First-principles data

Task: estimate the DFT-PBE result for Sc₂InAlO₆ (R3) (R3 ordered phase, 54% dissimilar pairs).
Answer: lattice constant a 5.268 Å, lattice constant c 14.17 Å, density 4.794 g/cm³ and mean distance to the nearest neighbour 1.996 Å

Task: estimate the DFT-PBEsol result for Na₃AgS₂ (Ibam) (remark: without LO-TO splitting).
Answer: highest zone-center phonon 320 cm-1

Task: estimate the LAK result for an ultrathin sheet of Sn₂STe.
Answer: calculated smallest direct gap 0.959 eV

Task: estimate the r2SCAN+D3(BJ) result for In₂PSb (P3m1).
Answer: calculated band gap 0.00 eV

Q: What does DFT-PBE give for cubic STO (Pm-3m)?
A: The volume is 12.3 Å³/atom.
In experiments on it, the volume is 11.85 Å³/atom (diffraction).

Q: What does DFT (LDA) give for silver sulfide bromide (R3) (remark: without LO-TO splitting)?
A: The highest zone-center phonon is 280 cm-1.

Task: estimate the DFT (r2SCAN) result for LiAc₄HgGe₂ (R-3m) (uniaxial strain ∥ [0001]: +1%).
Answer: volume 31.2 Å³/atom

Q: What does rev-vdW-DF2 give for MgPb₃O₄ (I4mm)?
A: The volume is 19.5 Å³/atom.

Task: estimate the GFN1-xTB (tight binding) result for CoNiSi₄ (R-3m) (+1% isotropic strain within the (10-10) plane).
Answer: volume 14.3 Å³/atom

Task: estimate the DFT-PBE result for Ga₂B₃N₄P (Imm2).
Answer: hole mass (harmonic mean over directions) 0.399 m_e

Q: What does PW91 give for Pd₄FePt₃ (I4/mmm) (with the lattice vectors of Ni₄FePt₃) (remark: doubtful)?
A: The density of states at the Fermi level is 1.024 states/eV per atom and the spin polarisation near the Fermi level is -13.20 %.

Task: estimate the DFT-PBE result for Li₂Mn₂PAs (P4mm).
Answer: formation energy -0.57 eV/atom

Task: estimate the PBEsol+D3 result for wurtzite MgSe (P63mc).
Answer: electron effective mass 0.19 m_e

Q: What does SevenNet-l3i5 (machine-learned potential) give for Pb2ZrNbO6 (P4/mmm)?
A: The volume is 14.5 Å³/atom.

Task: estimate the DFT-PBEsol result for AgCuCoSn (F-43m) (with the lattice vectors of AgCuAuSn).
Answer: calculated band gap 0.00 eV

Q: What does DFT-PBE give for WTi₃Si₄ (Pm) (pressure: 2.5 GPa)?
A: The density of states within about 0.2 eV of the Fermi level is 0.569 states/eV per atom.